Within HSE06, cubic SnO₂ (space group Fd3̄m) (ε_[110] = -3.6%, uniaxial) is found to have a V/N of 15 Å³/atom. Measurements on unstrained SnO2 (P42/mnm) find a volume of 11.92 Å³/atom (diffraction).

monoclinic Ga₄As₃F₃ (space group Cm) was studied in SevenNet-0 (machine-learned potential) (remark: without LO-TO splitting), where its highest phonon wavenumber at q = 0 (without LO–TO splitting) equals 419 cm⁻¹.

Within GW (G0W0 from r2SCAN), Ca3V2O8 (space group C2/m) (-2.25% uniaxial strain along [010]) is found to have a calculated band-gap energy of 5.8 eV. In the lab, unstrained Ca3V2O8 (R3c) shows an optical gap of 3.55 eV (powder, UV-vis diffuse reflectance onset).

Within GGA-PBEsol, CaCdAl4Ge2 (space group R-3m) is found to have a formation enthalpy of -0.1 eV/atom.

fcc Ar (+1.6% (111) biaxial strain) was studied in rVV10 (remark: doubtful), where its directional harmonic mean hole mass ⟨1/mh*⟩⁻¹ equals 2.335 mₑ.

Within r2SCAN+SOC, SrPdSi2 (space group Cmcm) (remark: doubtful: it includes the strain energy of another functional's geometry) is found to have a formation enthalpy of -0.6 eV/atom.

Within GGA-PBEsol, Na3Ba3Sb2Bi (space group P-62m) (remark: doubtful: differences from other cells or methods may come from unequal k-meshes, smearings or other settings) is found to have an effective mass of electrons of 0.18 mₑ.

XeC2O4F2 (space group C2/m) was studied in PET-OMat-S+D3(BJ) (machine-learned potential), where its lowest Γ-point phonon frequency excluding acoustic modes (imaginary reported as negative) equals 60.89 cm⁻¹.

trigonal Cs₂CeBr₆ (space group P3̄m1) was studied in PET-OMat-S (machine-learned potential), where its lowest Γ-point phonon frequency excluding acoustic modes (imaginary reported as negative) equals 11.90 cm⁻¹.

tetragonal AgAlTe₂ (space group I4̄2d) was studied in GGA-PBEsol, where its V/N equals 30 Å³/atom. Experiment gives it a volume of 29.31 Å³/atom (diffraction).

Within MACE-MPA-0 (machine-learned potential), tetragonal La₂O₂Te (space group I4/mmm) is found to have a V/N of 22 Å³/atom. Measurements on La2O2Te (I4/mmm) find a volume of 22.26 Å³/atom (diffraction).

Within TASK, Ag2MgSiO4 (space group I-4) is found to have an effective mass of electrons of 0.43 mₑ.

triclinic ZrVMo₂N₄ (space group P1̄) was studied in HSE06, where its calculated band-gap energy equals 0.0 eV.

Within HSE06, tetragonal V₄AlSn (space group I422) is found to have a B0 of 133 GPa.

Within r2SCAN+SOC, tetragonal Pt₄CoAl₅ (space group P4/mmm) is found to have a magnetization M of 0.1 μB/atom.

Within r²SCAN, orthorhombic ordered Mg₀.₂Hg₀.₄Zn₀.₄S (space group C222₁) is found to have a formation enthalpy of -0.8 eV/atom.